{"formula": "Sc3InAlN5", "sg": "R3m", "xc": "DFT-HSE06", "computed electronic band gap [eV]": 1.99}
{"formula": "hafnium oxide", "sg": "Pbca", "xc": "DFT-HSE06", "computed electronic band gap [eV]": 6.00, "experiment": "HfO2 (phase not stated): band gap 5.6 eV (approximate, gate dielectric)"}
{"formula": "SnSi7", "sg": "R-3m", "case": "constrained to the GeSi7 lattice", "xc": "DFT-r2SCAN", "computed electronic band gap [eV]": 0.00}
{"formula": "PbB2Se4", "sg": "I422", "xc": "WC", "computed electronic band gap [eV]": 1.89}
{"formula": "EuCu2Al", "sg": "R-3m", "xc": "DFT-HSE06", "computed electronic band gap [eV]": 0.00}
{"formula": "Pb3Zn3SeTe5", "sg": "Cm", "xc": "DFT-HSE06", "computed electronic band gap [eV]": 0.73}
{"formula": "BN", "sg": "R3m", "xc": "DFT-r2SCAN", "computed electronic band gap [eV]": 5.74, "experiment": "BN (phase not stated): band gap 5.8 eV (298 K)"}
{"formula": "HgCl2", "sg": "P-3m1", "xc": "B3LYP", "computed electronic band gap [eV]": 3.57, "experiment": "HgCl2 (Pnma): band gap 4.4 eV"}
{"formula": "CuAu-ordered copper indium sulfide", "sg": "P-4m2", "case": "ε_biax = -0.8% in the (001) plane", "xc": "r2SCAN+D3(BJ)", "computed electronic band gap [eV]": 0.39, "experiment": "unstrained CuInS2 (chalcopyrite): band gap 1.5 eV (direct, rounded value)"}
{"formula": "Mg2HgZnS4", "sg": "R3m", "case": "ordered, space group R3m, 20% unlike pairs", "xc": "DFT-HSE06", "computed electronic band gap [eV]": 2.12}
{"formula": "tetragonal SiS2", "sg": "I-42d", "case": "at 3 GPa", "xc": "DFT-HSE06", "computed electronic band gap [eV]": 3.77}
{"formula": "Mg2MnIBr5", "sg": "Cm", "case": "ferromagnetic (001) sheets with alternating magnetization", "xc": "PBEsol0", "computed electronic band gap [eV]": 5.29}
{"formula": "Ag2In2STe3", "sg": "C2", "xc": "DFT-r2SCAN", "computed electronic band gap [eV]": 0.59}
{"formula": "PbSi5Ge6", "sg": "C222", "xc": "DFT-HSE06", "computed electronic band gap [eV]": 0.76}
{"formula": "LaCu2AsP", "sg": "Fmm2", "xc": "DFT-PBEsol", "computed electronic band gap [eV]": 0.00}
{"formula": "MgMnSe2", "sg": "P-4m2", "xc": "PBEsol+DMFT", "computed electronic band gap [eV]": 2.65}
{"formula": "C6H13ClN2", "sg": "Cmc21", "case": "at 1 GPa", "xc": "DD-RSH-CAM", "computed electronic band gap [eV]": 8.39}
{"formula": "C8H10Se4", "sg": "P21", "xc": "HSE06+D3", "computed electronic band gap [eV]": 2.38}
{"formula": "C8H32N4O16P4", "sg": "I-4", "case": "at 1 GPa", "xc": "PBEsol+D3", "computed electronic band gap [eV]": 5.71}
{"formula": "CaCoNiGe2", "sg": "I-4m2", "case": "ε_biax = -3% in the (001) plane", "xc": "HSEsol", "computed electronic band gap [eV]": 0.00}
{"formula": "ScRuCuSn", "sg": "F-43m", "case": "constrained to the ScCoCuSn lattice", "xc": "TASK", "computed electronic band gap [eV]": 0.00}
{"formula": "VCu8", "sg": "I4/mmm", "xc": "DFT-HSE06", "remark": "not the ground state", "computed electronic band gap [eV]": 0.00}
{"formula": "Ti3N2O", "sg": "C2/m", "xc": "HSE12s", "computed electronic band gap [eV]": 0.00}
{"formula": "MgAl2GeO6", "sg": "P-3m1", "xc": "r2SCANh", "computed electronic band gap [eV]": 1.51}
{"formula": "Zn4SSe3", "sg": "Amm2", "case": "under uniaxial strain of -1.5% in the [010] direction, other dimensions fixed", "xc": "DFT-PBEsol", "computed electronic band gap [eV]": 1.36}
{"formula": "Cr3NbZr2N6", "sg": "P3m1", "xc": "PBEsol+DMFT", "computed electronic band gap [eV]": 0.00}
{"formula": "Mg2Zn5O7", "sg": "Imm2", "xc": "DFT-HSE06", "computed electronic band gap [eV]": 2.99}
{"formula": "Ca3SiO", "sg": "Imma", "case": "+1% uniaxial strain along [010]", "xc": "DFT-HSE06", "computed electronic band gap [eV]": 0.57, "experiment": "unstrained Ca3SiO (Imma): band gap 0.87 eV (powder, diffuse reflectance)"}
{"formula": "InGaP2", "sg": "R3m", "case": "R3m order with 25% unlike pairs", "xc": "DFT-PBEsol", "computed electronic band gap [eV]": 0.71, "experiment": "InGaP2 (alloy, F-43m): band gap 1.9 eV (295 K)"}
{"formula": "C18H10F2N2Se4", "sg": "P-1", "xc": "r2SCAN+D3(BJ)", "computed electronic band gap [eV]": 0.00}
{"formula": "corundum-type In2O3", "sg": "R-3c", "xc": "DD-RSH-CAM", "computed electronic band gap [eV]": 3.59, "experiment": "band gap 3.0 eV (corundum type, approximate)"}
{"formula": "C3H9IPb", "sg": "P21/m", "xc": "HSE06+D3(BJ)", "computed electronic band gap [eV]": 3.90}